Calculated properties

crystal; space group; system; method; remark; result; measured
Sn3Si2C3; Pm; -; PBE+D3; -; N(E) within ~0.2 eV of EF 0.060 states/eV per atom; -
orthorhombic Sb2O3; No. 56; -; HSE06@PBE; -; theoretical Eg 2.80 eV; optical gap = 3.3 eV (orthorhombic)
NbWCN; Pmm2; +2.25% shear strain between [010] and [001]; PBE; -; "N(E) within ~0.2 eV of EF 0.116 states/eV per atom; ΔE vs. the undeformed cell 3.640 meV per atom; tangential stress 4.697 GPa"; -
Hf2ZrSe4Te2; P3m1; +2% biaxial strain in the (0001) plane; r2SCAN; -; N(E) within ~0.2 eV of EF 0.188 states/eV per atom; -
InScAl2O6; P21/c; +0.5% biaxial strain in the (001) plane; HSE06; -; theoretical Eg 3.40 eV; -
ScNbAs2; P-6m2; -; PBEsol; doubtful; "shear modulus (VRH average) 60.47 GPa; VRH Young's modulus 156.1 GPa; second-order elastic constant C11 165.5 GPa; second-order elastic constant C12 98.15 GPa; second-order elastic constant C13 96.99 GPa; second-order elastic constant C33 209.9 GPa"; -
cubic CrReCa2O6; No. 225; -; r2SCAN; -; net magnetization 0.10 μB/atom; -
orthorhombic VTa2N3; No. 31; -; PBE; -; N(E) within ~0.4 eV of EF 0.120 states/eV per atom; -
hexagonal AlTiNbC; No. 187; -; PET-OMAD-S (machine-learned potential); -; compression modulus 147 GPa; AlTiNbC (alloy, P63/mmc): bulk modulus = 183 GPa (synchrotron XRD in diamond anvil cell)
trigonal PbGe11; No. 156; -; GFN1-xTB (tight binding); -; mean atomic volume 25.5 Å³/atom; -
trigonal Ta2CdBa3O9; No. 164; -; PBE; doubtful; directional harmonic mean hole mass ⟨1/mh*⟩⁻¹ 1.373 m_0; -
monoclinic ordered In0.5Ga1.5O3; No. 8; +1.5% biaxial strain in the (001) plane; PBE; -; "ΔE vs. the undeformed cell 4.287 meV per atom; direction-averaged in-plane stress σip (positive for tension) 4.073 GPa"; -
monoclinic AlInSe3; No. 8; -; PBE+D3(BJ); -; "crystal density 5.254 g/cm^3; mean distance to the closest neighbouring atom 2.531 Å; lattice parameter a 6.632 Å; length of lattice vector b 3.836 Å; c 9.410 Å; β (conventional cell) 90.19 deg"; -
monoclinic Sn2CdGeO4; No. 8; at 3 GPa; rev-vdW-DF2; -; "lattice parameter a 4.803 Å; length of lattice vector b 4.607 Å; c 11.02 Å; crystal density 6.702 g/cm^3; mean distance to the closest neighbouring atom 2.113 Å; minimum first-shell distance around Cd 2.231 Å"; -
monoclinic Mo2WHfN4; No. 12; +3% biaxial strain in the (001) plane; PBE; -; "N(E) within ~0.2 eV of EF 0.399 states/eV per atom; ΔE vs. the undeformed cell 39.04 meV per atom; direction-averaged in-plane stress σip (positive for tension) 18.88 GPa"; -
hexagonal FeI3; No. 193; -; r2SCAN; doubtful: it includes the strain energy of another functional's geometry; E_f -0.29 eV per atom; -
rhombohedral RbBrF6; No. 148; on the lattice of CsBrF6; PBEsol; without LO-TO splitting; top zone-centre optical mode 550 cm^-1; unstrained RbBrF6 (R-3): highest zone-centre phonon = 564 cm⁻¹ (powder, Raman spectroscopy at room temperature)
orthorhombic Mg2BeO3; No. 44; -; MACE-MPA-0 (machine-learned potential); without LO-TO splitting; top zone-centre optical mode 702 cm^-1; -
monoclinic In4N2PSb; No. 8; -; PBEsol; -; mean atomic volume 21.8 Å³/atom; -
CoPtCu; P3m1; -; PET-OMat-S (machine-learned potential); -; E_f 0.01 eV per atom; -
orthorhombic Ca2Ag2SbAs; No. 25; -; revTPSS; -; theoretical Eg 0.00 eV; -
WMo3O12; Pm; -0.5% biaxial strain in the (001) plane; rev-vdW-DF2; -; "longest W–neighbour distance in the first coordination sphere 2.048 Å; lattice strain Δd/d0 of the (001) planes 0.832 %"; -
hexagonal PtMoSe4; No. 187; -; vdW-DF-cx; -; E_f -0.28 eV per atom; -
trigonal In2Co6Mn3Sb; No. 164; -; PBE; -; "crystal density 8.986 g/cm^3; mean distance to the closest neighbouring atom 2.560 Å; lattice parameter a 4.231 Å; c 10.37 Å; avg. NN distance at the In site (8 neighbors) 2.604 Å"; -
tetragonal BiZn2Ni2As; No. 99; -; SevenNet-l3i5 (machine-learned potential); doubtful: it relaxed to a cell whose proportions differ from the given one's by over 8%; E_f -0.08 eV per atom; -
orthorhombic NiCoSi2; No. 25; +3% shear strain between [001] and [010]; PBEsol; -; net magnetization 0.06 μB/atom; -
Pb2CuHgO4; P4/mmm; -; PBEsol+U; -; N(E) within ~0.2 eV of EF 0.103 states/eV per atom; -
rhombohedral NbNaN2; No. 166; -; PBE0@PBE; -; theoretical direct band gap 3.183 eV; -
hexagonal AlTa; No. 187; -; AM05; -; "N(E) within ~0.2 eV of EF 0.484 states/eV per atom; average Fermi velocity 5.967 10⁵ m/s"; -
hexagonal FeAs; No. 194; started as P63/mmc; PBE; -; "N(E) within ~0.2 eV of EF 0.853 states/eV per atom; average Fermi velocity 3.473 10⁵ m/s; spin polarisation of the electronic states near the Fermi level -31.84 %; largest local spin magnetic moment μ_spin 0.944 μ_B"; FeAs (orthorhombic MnP-type, Pnma): ordered moment = 0.5 μB (powder, for Fe, 12 K, neutron diffraction)
orthorhombic LaBa3Si8; No. 65; -; SevenNet-l3i5 (machine-learned potential); without LO-TO splitting; top zone-centre optical mode 350 cm^-1; -
tetragonal CuInH2O2; No. 115; -; PBE+D3(BJ); doubtful; N(E) within ~0.2 eV of EF 0.098 states/eV per atom; -